Computed values

When trigonal Ti6O in P-31m (uniaxial strain ∥ [11-20]: +2%) is calculated with CHGNet 0.3.0 (machine-learned potential), the atomic volume is 15.5 Å³ per atom. Measurements on unstrained Ti6O (P-31m) find a volume of 15.43 Å³/atom (diffraction). When half-Heusler ZrRhBi (-1% (001) biaxial strain) is calculated with optB88-vdW, the atomic volume is 22.0 Å³ per atom. When orthorhombic Ca3Y2LuRh6 in Cmmm is calculated with DFT (r2SCAN), the atomic volume is 19.6 Å³ per atom. We ran DFT-LDA on SnW4S3Se7 in P3m1 and found that its atomic volume is 19.8 Å³ per atom. We ran PET-MAD-S 1.6 (machine-learned potential) on FrRb2Ag3As2 in R-3m and found that its atomic volume is 31.8 Å³ per atom. We ran DFT (r2SCAN) on triclinic ZnCd5S4Te2 in P1 and found that its atomic volume is 27.2 Å³ per atom. We ran HSE06+D3(BJ) on tetragonal OCl2 in I4_1/amd and found that its atomic volume is 23.5 Å³ per atom. We ran MACE-MPA-0 (machine-learned potential) on Ba2SnGeO6 in P21 and found that its atomic volume is 18.5 Å³ per atom. We ran DFT (PBEsol) on trigonal Hg3SSe2 in P3m1 (uniaxial strain ∥ [11-20]: -2.4%) and found that its atomic volume is 27.5 Å³ per atom. We ran MACE-MPA-0 (machine-learned potential) on ScCoFeGe2 in I-4m2 (-2.25% biaxial strain in the (001) plane) and found that its atomic volume is 14.6 Å³ per atom. We ran r2SCAN+D3(BJ)-ATM on stannite Cu2HgSnS4 and found that its atomic volume is 21.1 Å³ per atom. When tetragonal LiCuSc2Se4 in I-42m is calculated with DFT (PBEsol), the atomic volume is 24.6 Å³ per atom. When L12 TaIr3 in Pm-3m (external pressure of 2 GPa) is calculated with rMS-RPBEl, the atomic volume is 14.6 Å³ per atom. As measured, TaIr3 (Pm-3m) at ambient pressure has a volume of 14.70 Å³/atom (diffraction). We ran DFT (r2SCAN) on rhombohedral ScSb2InO6 in R3 (remark: doubtful) and found that its atomic volume is 15.3 Å³ per atom. We ran TM on trigonal Cd6Te5Se in P31m and found that its atomic volume is 33.4 Å³ per atom. When orthorhombic MnCo in Pmma (external pressure of 8 GPa) is calculated with HSE12, the atomic volume is 9.5 Å³ per atom. When trigonal In3AlAs2Sb2 in P3m1 (external pressure of 6 GPa) is calculated with HISS+SOC, the atomic volume is 27.2 Å³ per atom. We ran PET-OMAD-S (machine-learned potential) on Cd3HgSTe3 in R3m and found that its atomic volume is 31.8 Å³ per atom. We ran DFT (PBEsol) on tetragonal Nb4Cr in I4/m and found that its atomic volume is 16.3 Å³ per atom. We ran GFN1-xTB (tight binding) on Ga3BP4 in Amm2 and found that its atomic volume is 19.9 Å³ per atom. We ran DFT (r2SCAN) on monoclinic TiMo2CN2 in Cm and found that its atomic volume is 10.0 Å³ per atom. When rhombohedral ZnHfO3 in R3c is calculated with vdW-DF3-opt2, the atomic volume is 11.7 Å³ per atom. We ran DFT (PBEsol) on tetragonal Zn4CdS3Se2 in I4mm and found that its atomic volume is 18.9 Å³ per atom. We ran DFT (r2SCAN) on Mg2LaCu2 in I4/mmm and found that its atomic volume is 21.1 Å³ per atom. We ran DFT (PBEsol) on rhombohedral CaCuF6 in R-3 and found that its atomic volume is 13.2 Å³ per atom. When B11 TiCu (+1.5% (110) biaxial strain) is calculated with optB88-vdW, the atomic volume is 14.5 Å³ per atom. Experimentally, unstrained TiCu (P4/nmm) has a volume of 14.22 Å³/atom (diffraction). We ran DFT-LDA on AlB2-type CrB2 in P6/mmm (remark: doubtful) and found that its atomic volume is 7.2 Å³ per atom. As measured, it has a volume of 7.82 Å³/atom (diffraction). We ran DFT (r2SCAN) on trigonal GeSi10C in P3m1 (-1% (0001) biaxial strain) and found that its atomic volume is 18.4 Å³ per atom. When monoclinic Si3C in C2/m is calculated with DFT (r2SCAN), the atomic volume is 14.9 Å³ per atom. We ran DFT (PBEsol) on rhombohedral Ni3C in R-3c (-1.2% (0001) biaxial strain) and found that its atomic volume is 9.4 Å³ per atom. When rhombohedral LiFeZrSnO6 in R3 is calculated with DFT (r2SCAN) (remark: not the ground state), the atomic volume is 11.3 Å³ per atom. When rhombohedral Y3ZrCo6Al2 in R3m is calculated with vdW-DF3-opt1, the atomic volume is 15.1 Å³ per atom.